DFT results

[DFT (LDA)] CdO2Zn (space group P4/mmm), +3.6% biaxial strain parallel to (100), zero out-of-plane strain (remark: without LO-TO splitting): highest zone-center phonon = 429 cm-1
[revPBE+D3(BJ)] BiTeCl (space group P63mc), +1% biaxial strain in the (0001) plane (remark: without LO-TO splitting): highest zone-center phonon = 201 cm-1
[vdW-DF2] zinc-blende GaSb (space group F-43m) (remark: without LO-TO splitting): highest zone-center phonon = 182 cm-1 [observed: highest zone-centre phonon 226 cm⁻¹ (by Raman scattering, on a bulk sample)]
[MACE-MPA-0 (machine-learned potential)] AgI3Rb2 (space group P-3m1) (remark: without LO-TO splitting): highest zone-center phonon = 122 cm-1
[DFT (PBE)] Ge2O8SiSn (space group P2/m), +2.25% shear, axes [001] and [010] (remark: without LO-TO splitting): highest zone-center phonon = 814 cm-1
[DFT (r2SCAN)] AgLi3 (space group Fm-3m), (001)-plane biaxial strain: +2.4% (remark: without LO-TO splitting): highest zone-center phonon = 363 cm-1
[PET-OMat-S (machine-learned potential)] B4CoFe3 (space group Pm) (remark: without LO-TO splitting): highest zone-center phonon = 744 cm-1
[DFT (PBE)] AlInN5Sc3 (space group R3m) (remark: without LO-TO splitting): highest zone-center phonon = 665 cm-1
[PBE+D3(BJ)] HfS4Sn (space group P-3m1), (0001)-plane biaxial strain: +0.8% (remark: without LO-TO splitting): highest zone-center phonon = 350 cm-1
[DFT (PBE)] cadmoselite (CdSe) (remark: without LO-TO splitting): highest zone-center phonon = 173 cm-1
[rev-vdW-DF2] galena (PbS) (space group Fm-3m) (remark: without LO-TO splitting): highest zone-center phonon = 69 cm-1 [observed: highest zone-centre phonon 65 cm⁻¹ (at 300 K)]
[DFT (PBE)] NbW (space group Cmmm), -0.75% uniaxial strain parallel to [010] (remark: without LO-TO splitting): highest zone-center phonon = 225 cm-1
[MACE-MPA-0 (machine-learned potential)] GaGeO6Si (space group P2) (remark: without LO-TO splitting): highest zone-center phonon = 982 cm-1
[WC] B1 ClCs (remark: without LO-TO splitting): highest zone-center phonon = 115 cm-1 [observed: ClCs (Pm-3m): highest zone-centre phonon 101 cm⁻¹ (film, far-infrared transmission)]
[DFT (r2SCAN)] Ba2ZrTiO6 (space group Fm-3m), +2% biaxial strain in the (001) plane (remark: without LO-TO splitting): highest zone-center phonon = 757 cm-1
[DFT (PBEsol)] CuNi3 (space group Pm-3m) (remark: without LO-TO splitting): highest zone-center phonon = 294 cm-1